Simulation summary

V [Im3̄m] (at 6 gigapascals) was studied in RPBE, where its computed electronic band gap equals 0.00 eV. Measurements on V (Im-3m) at ambient pressure find a band gap of 0 eV (a metal, no gap). HgF2 [Fm-3m] was studied in HSE06@PBE, where its computed electronic band gap equals 2.96 eV. Within DFT-HSE06, ZnSnO₂ [Pm] is found to have a computed electronic band gap of 0.78 eV. Sn3Ge2Pb [Imm2] was studied in DFT-PBEsol, where its computed electronic band gap equals 0.00 eV. Within HSEsol, ordered Zr₀.₂₅Ti₀.₇₅O₂ [P2] (at 10 gigapascals) is found to have a computed electronic band gap of 4.50 eV. BO₂N [Pmm2] (at the lattice parameters of BC₂N) was studied in DFT-PBEsol, where its computed electronic band gap equals 0.00 eV. Within DFT-PBE, Mg4Sn2SiGeO12 [R3] is found to have a computed electronic band gap of 2.61 eV. Pb2HfTiO6 [Fm-3m] was studied in HSE03, where its computed electronic band gap equals 3.72 eV. Sn₄Ge₅C [R3m] was studied in DFT-PBE, where its computed electronic band gap equals 0.00 eV. Within DFT-r2SCAN, BiAuInAg₉ [P3m1] is found to have a computed electronic band gap of 0.00 eV. 2H-NbLiS₂ was studied in DFT-PBE, where its computed electronic band gap equals 0.71 eV. Within DFT-r2SCAN, Mo₂TiHfSi₄ [Pmm2] is found to have a computed electronic band gap of 0.00 eV. Within DFT-PBEsol, Ni₄RhCoMg₂C₂ [I4/mmm] is found to have a computed electronic band gap of 0.00 eV. InSc₂YN₄ [P4mm] (at 2.5 gigapascals) was studied in DFT-HSE06, where its computed electronic band gap equals 1.44 eV. Within HSE06@PBE, Nb₂AgLiO₆ [R3] (+3.6% (0001) biaxial strain) is found to have a computed electronic band gap of 4.54 eV. Within DFT-PBE, ZrTiO4 [P-4m2] (at 6 GPa) is found to have a computed electronic band gap of 2.36 eV. When ZrTiO4 (alloy, Pbcn) at ambient pressure is measured, the band gap is 3.65 eV (diffuse reflectance at room temperature). ZrTiSe4 [P4/nbm] was studied in DFT-PBE, where its computed electronic band gap equals 0.00 eV. AgCu2Al [Fm-3m] was studied in DFT-r2SCAN, where its computed electronic band gap equals 0.00 eV. Na3Ag3O2I2 [P-4m2] (+2% biaxial strain in the (001) plane, other dimensions held) was studied in DFT-PBEsol, where its computed electronic band gap equals 0.43 eV. Within DFT-PBE, Be₃Cd₃SSe₅ [P3m1] ((0001) biaxial strain, ε_∥ = -4.5%, ε_⊥ = 0) is found to have a computed electronic band gap of 0.64 eV. Within DFT (LDA), a 2D sheet of ordered InTe₀.₅Se₀.₅ is found to have a computed electronic band gap of 1.47 eV. WO₃ [Pm3̄m] (-1% (001) biaxial strain) was studied in DFT-HSE06, where its computed electronic band gap equals 1.61 eV. In experiments on unstrained WO3 (monoclinic), the band gap is 2.6 eV (approximate value). Within DFT-PBEsol, CoFeB₂ [Amm2] is found to have a computed electronic band gap of 0.00 eV. GaBAl₄N₆ [Cm] was studied in DFT-PBEsol, where its computed electronic band gap equals 3.84 eV.